First-principles data

cubic RhGe [Pm-3m]; SCAN; volume: 14.0 Å³/atom [experiment: RhGe (Pnma): volume 15.01 Å³/atom (diffraction)]
rhombohedral GaAlO<sub>3</sub> [R3c], uniaxially strained by -1.5% along [0001]; SevenNet-l3i5 (machine-learned potential); volume: 9.3 Å³/atom
fluorite-type MgF<sub>2</sub>; PET-MAD-S 1.6+D3(BJ) (machine-learned potential); volume: 9.8 Å³/atom [experiment: MgF2 (P42/mnm): volume 10.87 Å³/atom (diffraction)]
Cs2ScInI6 [Fm-3m]; DFT-PBE; volume: 48.7 Å³/atom
monoclinic WSTe [Cm], uniaxially strained by -0.8% along [100]; PBE+D3(BJ); volume: 21.3 Å³/atom
trigonal ordered In<sub>0.5</sub>Ga<sub>0.5</sub>Sb [P3m1]; DFT (LDA); volume: 30.4 Å³/atom
cubic SnO [F-43m]; MACE-MPA-0 (machine-learned potential); volume: 20.9 Å³/atom [experiment: SnO (P4/nmm): volume 17.48 Å³/atom (diffraction)]
monoclinic ZrCl<sub>4</sub> [P2/c]; PBE+D3(BJ); volume: 27.6 Å³/atom [experiment: volume 27.82 Å³/atom (diffraction)]
tetragonal DyMn<sub>9</sub>Ge<sub>2</sub> [I4<sub>1</sub>/amd]; DFT-PBE; volume: 13.1 Å³/atom
Fe2Ni [I4/mmm]; DFT (r2SCAN); volume: 11.4 Å³/atom
monoclinic InS [C2/m], biaxial ε<sub>∥</sub> = +0.5%, (001) plane; r2SCAN+rVV10; volume: 23.4 Å³/atom [experiment: unstrained InS (Pnnm): volume 23.29 Å³/atom (diffraction)]
cubic La<sub>6</sub>V<sub>23</sub>C [Fm-3m]; DFT-PBE; volume: 17.1 Å³/atom